r2SCAN+rVV10 gives stannite Cu2MnSnS4 in I-42m a density-of-states mass of the electrons of 0.22 mₑ, an electron mass in the lightest direction of 0.25 mₑ, an electron mass in the heaviest direction of 0.26 mₑ, an electrons' distance to the next band at their edge of 1.34 eV, a density-of-states mass of the holes of 1.97 mₑ and a hole mass in the lightest direction of 1.09 mₑ.
an independent-particle absorption spectrum (r2SCAN+rVV10, shifted to G0W0's gap) predicts that HfGeTe4 in Cmc21 has an absorption coefficient at 1064 nm of 0.87 per μm, a birefringence at 1064 nm of 0.786, a refractive index at 1064 nm of 3.98 and a calculated height of the onset of absorption above the band gap of 0.36 eV.
DD-r2SCANH with spin-orbit coupling predicts that Rb2CrO4 in Pnma has a calculated band gap of 6.63 eV.
the Wannier-Mott model (on r2SCAN's masses and permittivity) predicts that Cd4P5I in I-4 has a radius of the exciton by the Wannier-Mott model of 51.3 Å and a binding energy of the exciton by the Wannier-Mott model of 0.016 eV.
strained cells' stresses (r2SCAN+rVV10) predicts that AgI in Fm-3m (temperature: 300, carriers: holes, doping: 19) has a longitudinal modulus, as AMSET was given it of 61 GPa.
r2SCAN+rVV10 predicts that RaHfSeS2 in I4/mcm has an energy of formation of -2.05 eV per atom.
r2SCAN, from the optical spectrum predicts that NbOsB3 in Cmcm has a plasma energy of the free electrons of 4.73 eV.
r2SCAN gives NaBiTi2O6 in Amm2 a calculated band gap of 2.96 eV. Experimentally, Bi0.5Na0.5TiO3 (rhombohedral perovskite, R3c) has a band gap of 3.07 eV (powder, UV-vis absorption).
r2SCAN+rVV10, for the best-conducting or the mean polarisation predicts that Li3Lu2Te4 in R-3m has an energy of the lowest plasmon for the best-conducting or the mean polarisation of 1.28 eV.
r2SCAN+rVV10, from the optical spectrum gives Zn3Te in Pm-3m a plasma energy of the free electrons of 8.99 eV.
r2SCAN predicts that BaSnS3 in Pnma has a density of 4.70 g/cm³, an energy above competing phases of 3 meV/atom and a cohesive energy of 4.16 eV/atom. When BaSnS3 (monoclinic) is measured, the density is 4.14 g/cm³ (experimental).
HSE06 gives Cs3H(SH)2 in P4/mmm a calculated least direct gap of 4.37 eV.
r2SCAN predicts that Nb3Si2 in P4/mbm has a share of sunlight that a flat surface absorbs of 43 %, a plasmonic quality −ε1/ε2 at 633 nm of 0.00, a reflectance at 633 nm of 55 % and a share of daylight that a film 10 nm thick passes of 24 %.
PBEsol predicts that Ni2CuAgSn4 in P-3m1 has a phonon-limited resistivity at 300 K along the best direction of 6.75 μΩ cm, a ratio of the highest to the lowest resistivity by direction of 2.55, a phonon-limited resistivity at 77 K by Ziman's formula of 1.58 μΩ cm, a rise of the phonon-limited resistivity with temperature at 300 K of 0.35 % per K, a Drude lifetime of the electrons at 300 K of 14.2 fs and a plasma energy in PBEsol of 6.38 eV.
r2SCAN+D4 predicts that 1T-TiS2 has a density of 3.18 g/cm³ and an energy above competing phases of -28 meV/atom. In the lab, it shows a density of 3.28 g/cm³.
HSE06 predicts that NaVWO6 in P-1 has a calculated least direct gap of 4.47 eV.
r2SCAN gives YNi2GeP in I4mm an energy of formation of -0.92 eV per atom.
PBE, for the best-conducting or the mean polarisation predicts that MgAuIn in F-43m (wavelength: 633, thickness: 10) has an energy of the lowest plasmon for the best-conducting or the mean polarisation of 7.90 eV.
r2SCAN, for the best-conducting or the mean polarisation gives MgPd2In2 in P-3m1 an energy of the lowest plasmon for the best-conducting or the mean polarisation of 12.18 eV.
r2SCAN gives Sc3BSb in Pm-3m a resistivity at 300 K of a square wire 8 nm wide in r2SCAN of 70.8 μΩ cm.
r2SCAN+rVV10 gives Na2LiAlF6 in I41/acd a density of 2.81 g/cm³, an energy above competing phases of 33 meV/atom and a cohesive energy of 4.73 eV/atom.
HSE06 gives half-Heusler ZrNiGe in F-43m a calculated band gap of 0.83 eV.
r2SCAN gives Sr6Ni2ZnGe in Pmm2 a calculated band gap of 0.00 eV.
r2SCAN+rVV10 predicts that Na2GeBr4 in Fmm2 has a volume of 28.8 Å³ per atom.